Simulation summary

## MgI2, sheet, two layers, parallel, I over Mg
r2SCAN+D3(BJ) results
valence band maximum below the vacuum level: 6.66 eV

## CrSe2, atomically thin sheet
rVV10 results
lattice constant a: 3.483 angstrom
mean NN distance: 2.511 angstrom
thickness between the outermost atoms: 3.008 angstrom

## InGaSe2, sheet, two layers, turned 180°, Se over a hollow
PBE+D3(BJ) results
remark: doubtful
valence band maximum below the vacuum level: 5.32 eV

## PtAg4 [R-3m]
DFT (PBE) results
enthalpy of formation: -0.02 eV/atom

## chalcopyrite ZnGeAs2
SevenNet-l3i5 (machine-learned potential) results
mean atomic volume: 23.6 Å³ per atom
experiment: volume 22.40 Å³/atom (diffraction)

## SnS2, atomically thin sheet, parallel-stacked bilayer, S on top of S
r2SCAN+rVV10 results
calculated smallest valence-to-conduction band gap at the same k-point: 2.037 eV

## Ni2MnFe [P-6m2], periodic 1/1 multilayer
SevenNet-l3i5 (machine-learned potential) results
bulk modulus K: 183 GPa

## cubic SrTiO3 [Pm-3m]
SevenNet-l3i5 (machine-learned potential) results
mean atomic volume: 12.3 Å³ per atom
experiment: volume 11.91 Å³/atom (diffraction)

## Ba6PNBi2 [P-3m1], 1 + 1 superlattice
PBE+D4 results
hole conductivity effective mass (directional harmonic mean): 0.097 mₑ

## CuGeO2 [P3m1]
DFT (PBE) results
maximum local spin moment: 0.168 μB

## In3AlPNSb2 [Pmm2], periodic 1/1 multilayer
DFT (PBEsol) results
average distance d_avg from P to the 2 nearest atoms: 2.501 angstrom

## MnFe2Ni [Pmmm]
SevenNet-0 (machine-learned potential) results
mean atomic volume: 11.8 Å³ per atom